tetragonal trilithium phosphate (Li₃PO₄) [#121]; GAM (remark: without LO-TO splitting); highest phonon wavenumber at q = 0 (without LO–TO splitting): 984 cm⁻¹; vs measured: Li3PO4 (Pnma): highest zone-centre phonon = 1153 cm⁻¹ (powder, infrared absorption)
monoclinic strontium diphosphate (Sr₂P₂O₇) [#12]; DFT (r2SCAN) (remark: without LO-TO splitting); highest phonon wavenumber at q = 0 (without LO–TO splitting): 1101 cm⁻¹
kesterite CuAgZnSnS₄; DFT (r2SCAN) (remark: without LO-TO splitting); highest phonon wavenumber at q = 0 (without LO–TO splitting): 335 cm⁻¹
rhombohedral Zr₂VAl₃ [#166], +1.2% uniaxial strain along [0001]; DFT-PBEsol (remark: without LO-TO splitting); highest phonon wavenumber at q = 0 (without LO–TO splitting): 468 cm⁻¹
rhombohedral Hf₂Mn₃Ir [#166], -1% biaxial strain in the (11-20) plane; DFT (r2SCAN) (remark: not the ground state; without LO-TO splitting); highest phonon wavenumber at q = 0 (without LO–TO splitting): 372 cm⁻¹
rhombohedral Cd₅Se₂Te₃ [#160]; PET-MAD-S 1.6 (machine-learned potential) (remark: without LO-TO splitting); highest phonon wavenumber at q = 0 (without LO–TO splitting): 185 cm⁻¹
Zr3SSe5 [P3m1], at 1 GPa; r2SCAN+D3(BJ) (remark: without LO-TO splitting); highest phonon wavenumber at q = 0 (without LO–TO splitting): 320 cm⁻¹
tetragonal zinc silicon nitride (ZnSiN₂) [#122], +2% biaxial strain in the (110) plane; HISS (remark: without LO-TO splitting); highest phonon wavenumber at q = 0 (without LO–TO splitting): 907 cm⁻¹
tetragonal TaVNbRu [#99], on the lattice of TaVMoRu; DFT-PBEsol (remark: without LO-TO splitting); highest phonon wavenumber at q = 0 (without LO–TO splitting): 299 cm⁻¹
TaRuCo [P63/mmc]; DFT (r2SCAN) (remark: without LO-TO splitting); highest phonon wavenumber at q = 0 (without LO–TO splitting): 270 cm⁻¹
orthorhombic Zr₂Ta₂SiGe [#74], +2% biaxial strain in the (001) plane; DFT-PBEsol (remark: without LO-TO splitting); highest phonon wavenumber at q = 0 (without LO–TO splitting): 343 cm⁻¹
In2Ga4P3Sb3 [P3m1]; DFT-PBEsol (remark: without LO-TO splitting); highest phonon wavenumber at q = 0 (without LO–TO splitting): 348 cm⁻¹
trigonal Sc₂N [#164]; AM05 (remark: without LO-TO splitting); highest phonon wavenumber at q = 0 (without LO–TO splitting): 469 cm⁻¹
cubic YTiF₆ [#225]; PET-OMat-S (machine-learned potential) (remark: without LO-TO splitting); highest phonon wavenumber at q = 0 (without LO–TO splitting): 613 cm⁻¹
Sn4TiS4Se6 [P3m1], +0.75% biaxial strain in the (0001) plane; SevenNet-l3i5+D3(BJ) (machine-learned potential) (remark: without LO-TO splitting); highest phonon wavenumber at q = 0 (without LO–TO splitting): 313 cm⁻¹
NaAgGa2Te4 [I-4], -2.25% biaxial strain in the (001) plane, other dimensions held; hybrid DFT (HSE06) (remark: without LO-TO splitting); highest phonon wavenumber at q = 0 (without LO–TO splitting): 218 cm⁻¹
orthorhombic RbNa₂H₃ [#71]; DFT (LDA) (remark: without LO-TO splitting); highest phonon wavenumber at q = 0 (without LO–TO splitting): 942 cm⁻¹
orthorhombic In₃RhGa₂ [#71]; DFT (r2SCAN) (remark: without LO-TO splitting); highest phonon wavenumber at q = 0 (without LO–TO splitting): 189 cm⁻¹
monoclinic Cd₂SrWO₆ [#12]; DFT (r2SCAN) (remark: without LO-TO splitting); highest phonon wavenumber at q = 0 (without LO–TO splitting): 808 cm⁻¹
orthorhombic Cu₅Ga [#65], +2% biaxial strain in the (001) plane, other dimensions held; PET-OMat-S (machine-learned potential) (remark: without LO-TO splitting); highest phonon wavenumber at q = 0 (without LO–TO splitting): 206 cm⁻¹
Y3AsBi2 [P-3m1], on the lattice of Y3PBi2; DFT (r2SCAN) (remark: without LO-TO splitting); highest phonon wavenumber at q = 0 (without LO–TO splitting): 192 cm⁻¹
hexagonal LiAuSi₂ [#187]; DFT (LDA) (remark: without LO-TO splitting); highest phonon wavenumber at q = 0 (without LO–TO splitting): 666 cm⁻¹
cubic Sr₆SnS₈ [#225], on the lattice of Ca6SnS8; DFT-PBEsol (remark: without LO-TO splitting); highest phonon wavenumber at q = 0 (without LO–TO splitting): 309 cm⁻¹
rhombohedral Sb₄Se₃ [#166]; rVV10 (remark: without LO-TO splitting); highest phonon wavenumber at q = 0 (without LO–TO splitting): 181 cm⁻¹